Computed values

PtCo<sub>3</sub>Si<sub>4</sub> (space group P4mm, tetragonal) by GGA-PBE → calculated band gap E<sub>g</sub> 0.00 eV
TaCo3 (space group R-3m), at 5 GPa by GGA-PBEsol → calculated band gap E<sub>g</sub> 0.00 eV
AlCl3, sheet, +1% biaxial strain in its plane by HSE06@PBE → calculated band gap E<sub>g</sub> 7.11 eV
SnGeS<sub>2</sub> (space group Pmn2<sub>1</sub>, orthorhombic) by HSE → calculated band gap E<sub>g</sub> 1.40 eV
GdAlO3 (space group P3m1) by GGA-PBEsol → calculated band gap E<sub>g</sub> 2.36 eV [measured: GdAlO3 (Pnma): optical gap 7.08 eV (host exciton energy)]
antimony oxysulfide (Sb<sub>2</sub>OS<sub>2</sub>), sheet by HSE → calculated band gap E<sub>g</sub> 2.74 eV
Sn<sub>3</sub>SeO<sub>6</sub> (space group P-1, triclinic), -1.6% isotropic strain within the (001) plane by rev-vdW-DF2 → calculated band gap E<sub>g</sub> 1.46 eV
lanthanum lutetium oxide (LaLuO<sub>3</sub>) (space group P3m1, trigonal) by GGA-PBE → calculated band gap E<sub>g</sub> 4.23 eV [measured: LaLuO3 (perovskite, Pnma): optical gap 5.6 eV]
ZrPb<sub>2</sub>O<sub>6</sub> (space group C222, orthorhombic) by HSE06@PBE → calculated band gap E<sub>g</sub> 3.01 eV
MnAs (space group F-43m) by optB88-vdW → calculated band gap E<sub>g</sub> 0.00 eV [measured: MnAs (P63/mmc): band gap 0 eV (a metal, no gap)]
Cd2Zn2S3Se (space group R3m), +1.5% uniaxial strain along [0001] by r2SCANh → calculated band gap E<sub>g</sub> 1.42 eV
TaTiSi<sub>2</sub> (space group Cmmm, orthorhombic) by PW91 → calculated band gap E<sub>g</sub> 0.00 eV
Ga6PAs5 (space group Cm) by GW (G0W0 from PBE) → calculated band gap E<sub>g</sub> 1.12 eV
SnO2 (space group P42/nmc) by HSE → calculated band gap E<sub>g</sub> 2.62 eV [measured: SnO2 (P42/mnm): band gap 3.7 eV (n-type)]
InAl<sub>3</sub>O<sub>6</sub> (space group R-3, rhombohedral), lattice parameters set to InGa<sub>3</sub>O<sub>6</sub> values by r2SCAN+D3(BJ)-ATM → calculated band gap E<sub>g</sub> 3.87 eV
Mg<sub>2</sub>Cd<sub>2</sub>HgS<sub>5</sub> (space group R3m, rhombohedral) by LAK → calculated band gap E<sub>g</sub> 1.63 eV
Ta2O5 (space group Pmm2), +1% biaxial strain in the (001) plane by GGA-PBEsol → calculated band gap E<sub>g</sub> 1.73 eV [measured: Ta2O5 (phase not stated): band gap 4.0 eV (n-type)]
carbon (C) (space group Fd-3m, cubic), -3% isotropic strain within the (001) plane by GFN1-xTB (tight binding) → calculated band gap E<sub>g</sub> 5.69 eV [measured: unstrained C (diamond, Fd-3m): band gap 5.3 eV (0 K)]
InAl<sub>3</sub>Sb<sub>4</sub> (space group Pmm2, orthorhombic), (100) in-plane biaxial strain of -2.25%, no out-of-plane cell relaxation by TASK → calculated band gap E<sub>g</sub> 1.65 eV
In<sub>3</sub>P<sub>2</sub>As (space group Imm2, orthorhombic) by HSE06@PBE → calculated band gap E<sub>g</sub> 0.93 eV
LuScTa<sub>2</sub>O<sub>8</sub> (space group C2, monoclinic), -3% isotropic strain within the (001) plane by GGA-PBE → calculated band gap E<sub>g</sub> 3.79 eV
InGa<sub>2</sub>N<sub>3</sub> (space group Cm, monoclinic), -3% isotropic strain within the (001) plane by DFT-LDA → calculated band gap E<sub>g</sub> 0.81 eV
Sr<sub>2</sub>OsH<sub>6</sub> (space group Fm-3m, cubic) by r²SCAN → calculated band gap E<sub>g</sub> 2.80 eV
Ga<sub>2</sub>CS (space group R3m, rhombohedral) by GW (G0W0 from PBE) → calculated band gap E<sub>g</sub> 1.43 eV
tungsten trioxide (WO<sub>3</sub>) (space group Pm-3m, cubic), +2% isotropic strain within the (001) plane by PBE0@PBE → calculated band gap E<sub>g</sub> 2.66 eV [measured: unstrained WO3 (P21/c): band gap 2.8 eV (approximate)]
BaH2GeO4 (space group I-42d), at 6 GPa by HSE06@PBE → calculated band gap E<sub>g</sub> 6.43 eV
AlB<sub>5</sub>N<sub>6</sub> (space group P3m1, trigonal) by GW (G0W0 from PBE) → calculated band gap E<sub>g</sub> 4.84 eV
GaAl4As4Sb (space group R3m) by HSEsol → calculated band gap E<sub>g</sub> 0.88 eV
Ta2NbN3 (space group Ima2) by WC → calculated band gap E<sub>g</sub> 0.00 eV
Ba2ZrTiO6 (space group Amm2), +2% biaxial strain in the (100) plane by HSEsol → calculated band gap E<sub>g</sub> 4.41 eV [measured: unstrained Ba2ZrTiO6 (alloy, Pm-3m): band gap 3.3 eV (diffuse reflectance)]
In<sub>2</sub>TeSe (space group R3m, rhombohedral), -3% isotropic strain within the (0001) plane by PBE+D3(BJ) → calculated band gap E<sub>g</sub> 0.52 eV
InGaAlP3 (space group P3m1) by GGA-PBEsol → calculated band gap E<sub>g</sub> 1.08 eV